* CoFePd (space group P3m1, No. 156), +1% uniaxial deformation along [0001]: EAM (force field) volume 12.8 Å³/atom
* Al₅InN₆ (space group P3m1, No. 156): CHGNet 0.3.0+D3(BJ) (machine-learned potential) volume 11.2 Å³/atom
* NdCo4P12 (space group Im-3): DFT-PBE volume 14.0 Å³/atom
* H₆Li₂PbSr (space group P4/mmm, No. 123): DFT-PBEsol volume 10.5 Å³/atom
* L21 AlFe₂Ta: PET-OMat-S (machine-learned potential) volume 12.9 Å³/atom
* Fe₂NiPt (space group P2/m, No. 10): DFT-PBE volume 12.8 Å³/atom
* diopside (CaMgO₆Si₂), +1.5% uniaxial deformation along [010]: PET-OMat-S (machine-learned potential) volume 11.5 Å³/atom; vs observed: unstrained CaMgO6Si2 (C2/c): volume = 10.96 Å³/atom (297 K, diffraction)
* AlLa₂O₆Sc (space group P4/mmm, No. 123), 4 GPa: DFT-PBE volume 12.0 Å³/atom
* Ge₄SeSnTe₄ (space group Cm, No. 8): DFT (LDA) volume 26.1 Å³/atom
* 3C-AlN: optB88-vdW volume 10.6 Å³/atom; vs observed: AlN (P63mc): volume = 10.43 Å³/atom (diffraction)
* Al₂HfO₆Sr (space group P4/mmm, No. 123), 3 GPa: MACE-MPA-0 (machine-learned potential) volume 10.1 Å³/atom
* BaO₆SnSrZr (space group F-43m, No. 216), (001) biaxial strain, ε = +2.4%: rigid-ion Morse (force field) volume 14.7 Å³/atom
* double perovskite Ba₂CoMoO₆, 5 GPa: SevenNet-l3i5 (machine-learned potential) volume 13.3 Å³/atom; vs observed: Ba2CoMoO6 (Fm-3m) at ambient pressure: volume = 13.22 Å³/atom (diffraction)
* SrCaRu2O6 (space group I-42m), +3% biaxial strain in the (100) plane: DFT-PBE volume 12.5 Å³/atom
* PtPd3Ge4 (space group Pm), -2% biaxial strain in the (001) plane: DFT-PBEsol volume 15.7 Å³/atom
* Zn4S3Te (space group Cm): DFT-PBEsol volume 21.2 Å³/atom